According to PET-MAD-S 1.6 (machine-learned potential), Mg3Cu2Zn2P4 (space group P-3m1) has a shear modulus (Hill average) of 29.24 GPa, a Young's modulus (Hill average) of 78.72 GPa, an elastic constant C11 of 174.0 GPa, an elastic constant C12 of 86.88 GPa, an elastic constant C13 of 37.58 GPa and an elastic constant C33 of 123.8 GPa.

At the PET-OMat-S (machine-learned potential) level, ordered In0.125Al0.875As0.875P0.125 (space group Cm) shows a shear modulus (Hill average) of 38.21 GPa, a Young's modulus (Hill average) of 96.05 GPa, a Poisson's ratio (Hill average) of 0.257, a Vickers hardness (empirical estimate) of 5.770 GPa, a longitudinal speed of sound in a polycrystal of 5.588 km/s and a transverse speed of sound in a polycrystal of 3.197 km/s.

According to PET-OMat-S (machine-learned potential), NaAg2GeSi (space group I4mm) has a shear modulus (Hill average) of 16.12 GPa, a Young's modulus (Hill average) of 43.94 GPa, an elastic constant C11 of 86.08 GPa, an elastic constant C12 of 19.57 GPa, an elastic constant C13 of 47.09 GPa and an elastic constant C33 of 91.39 GPa.

At the MEAM (force field) level, Pt5Ni7 (space group C222) shows a shear modulus (Hill average) of 75.92 GPa, a Young's modulus (Hill average) of 204.8 GPa, an energy relative to the P2 structure of 16.35 meV/atom, a Poisson's ratio (Hill average) of 0.349, a longitudinal speed of sound in a polycrystal of 4.677 km/s and a transverse speed of sound in a polycrystal of 2.252 km/s.

According to GGA-PBEsol, LiGaCl3Br (space group P1) has a shear modulus (Hill average) of 2.79 GPa, a Young's modulus (Hill average) of 7.07 GPa, a Poisson's ratio (Hill average) of 0.266, a longitudinal speed of sound in a polycrystal of 1.848 km/s and a transverse speed of sound in a polycrystal of 1.044 km/s.

According to PET-MAD-S 1.6 (machine-learned potential), Cd5ZnS2Te4 (space group P3m1) has a shear modulus (Hill average) of 14.73 GPa, a Young's modulus (Hill average) of 39.77 GPa, an elastic constant C11 of 67.53 GPa, an elastic constant C12 of 31.65 GPa, an elastic constant C13 of 30.42 GPa and an elastic constant C33 of 78.57 GPa.

At the LDA level, PbO (lead(II) oxide) (space group P63mc) shows a shear modulus (Hill average) of 6.96 GPa, a Young's modulus (Hill average) of 19.67 GPa, an elastic constant C11 of 66.28 GPa, an elastic constant C12 of 60.95 GPa and an elastic constant C13 of 21.60 GPa.

At the r²SCAN level, YFeC2 (space group P4/nmm) (remark: doubtful) shows a shear modulus (Hill average) of 88.51 GPa, a Young's modulus (Hill average) of 219.0 GPa, an elastic constant C11 of 243.3 GPa, an elastic constant C12 of 147.8 GPa, an elastic constant C13 of 35.99 GPa and an elastic constant C33 of 324.0 GPa.

According to LDA, rock-salt barium oxide has a shear modulus (Hill average) of 41.95 GPa, a Young's modulus (Hill average) of 108.2 GPa, an elastic constant C11 of 157.5 GPa, an elastic constant C12 of 49.32 GPa and an elastic constant C44 of 35.36 GPa. When it is measured, the shear modulus is 35.4 GPa, the C11 is 122 GPa (cubic, single crystal, 298 K), the C12 is 48.1 GPa (single crystal, 293 K, ultrasonic) and the C44 is 34.4 GPa (cubic, single crystal, 298 K).

According to PET-OMat-S (machine-learned potential), Ti3Ni2Si3Ge (space group Cm) has a shear modulus (Hill average) of 67.82 GPa, a Young's modulus (Hill average) of 176.7 GPa, a Poisson's ratio (Hill average) of 0.303, a longitudinal speed of sound in a polycrystal of 6.600 km/s, a transverse speed of sound in a polycrystal of 3.510 km/s and an elastic Debye temperature of 484.4 K.

At the SevenNet-l3i5 (machine-learned potential) level, B5SbAs4 (space group R3m) shows a shear modulus (Hill average) of 60.44 GPa, a Young's modulus (Hill average) of 154.2 GPa, an elastic constant C11 of 203.7 GPa, an elastic constant C12 of 76.89 GPa, an elastic constant C13 of 64.38 GPa and an elastic constant C33 of 213.9 GPa.

According to MACE-MPA-0 (machine-learned potential), Ti3W5 (space group Im-3m) has a shear modulus (Hill average) of 65.32 GPa, a Young's modulus (Hill average) of 176.9 GPa, an elastic constant C11 of 303.6 GPa, an elastic constant C12 of 151.7 GPa, an elastic constant C44 of 59.07 GPa and a Poisson's ratio (Hill average) of 0.354.